Within r2SCAN, trigonal B<sub>3</sub>As<sub>2</sub>Sb [P3m1, no. 156] is found to have a volume of 15.2 Å³ per atom.
WC-type MoN [P-6m2, no. 187] was studied in SevenNet-l3i5 (machine-learned potential), where its volume equals 10.3 Å³ per atom. When MoN (P63mc) is measured, the volume is 10.01 Å³/atom (diffraction).
Si7Ge [P-43m] was studied in Tersoff (force field), where its volume equals 20.3 Å³ per atom.
Within PBEsol, tetragonal KAlF<sub>4</sub> [I-4m2, no. 119] is found to have a volume of 15.5 Å³ per atom. In the lab, KAlF4 (P4/mbm) shows a volume of 13.05 Å³/atom (diffraction).
trigonal GaAlP<sub>2</sub> [P3m1, no. 156] was studied in GFN1-xTB (tight binding), where its volume equals 21.9 Å³ per atom.
Within PBE, trigonal TaNbAsP [P3m1, no. 156] is found to have a volume of 16.8 Å³ per atom.
Within rigid-ion Morse (force field), hexagonal SnO<sub>2</sub> [P6<sub>4</sub>22, no. 181] is found to have a volume of 24.0 Å³ per atom. In experiments on SnO2 (P42/mnm), the volume is 11.91 Å³/atom (diffraction).
FeB-type YNi was studied in PBEsol, where its volume equals 19.3 Å³ per atom. In experiments on it, the volume is 20.34 Å³/atom (diffraction).
Within r2SCAN, cubic Zr<sub>4</sub>Ni<sub>3</sub>PdSn<sub>4</sub> [P-43m, no. 215] is found to have a volume of 19.7 Å³ per atom.
Within PBE, Al2NP [P3m1] is found to have a volume of 15.3 Å³ per atom.
tetragonal TaWC<sub>2</sub> [P4/mmm, no. 123] was studied in PBEsol, where its volume equals 10.6 Å³ per atom.
Within SevenNet-l3i5+D3(BJ) (machine-learned potential), monoclinic YInF<sub>6</sub> [C2, no. 5] is found to have a volume of 19.6 Å³ per atom.
Within LDA, diamond-cubic Ge is found to have a volume of 22.3 Å³ per atom. When it is measured, the volume is 22.63 Å³/atom (diffraction).
rhombohedral MgBi<sub>2</sub>TiO<sub>6</sub> [R-3, no. 148] was studied in PBEsol, where its volume equals 12.2 Å³ per atom.
Within PBEsol, MgZnO2 [R-3m] is found to have a volume of 9.5 Å³ per atom.
Within PBEsol, monoclinic SnGe<sub>2</sub>SiO<sub>8</sub> [Pm, no. 6] is found to have a volume of 9.7 Å³ per atom.